Formula	Symmetry	Theory	Cell volume per atom [A^3/atom]	experiment
tetragonal GaLi$_{5}$O$_{4}$	No. 111	r2SCANh	9.0	GaLi5O4 (Pbca): volume 9.60 Å³/atom (diffraction)
half-Heusler AuSnY	-	DFT (r2SCAN)	25.0	AuSnY (P63mc): volume 22.87 Å³/atom (diffraction)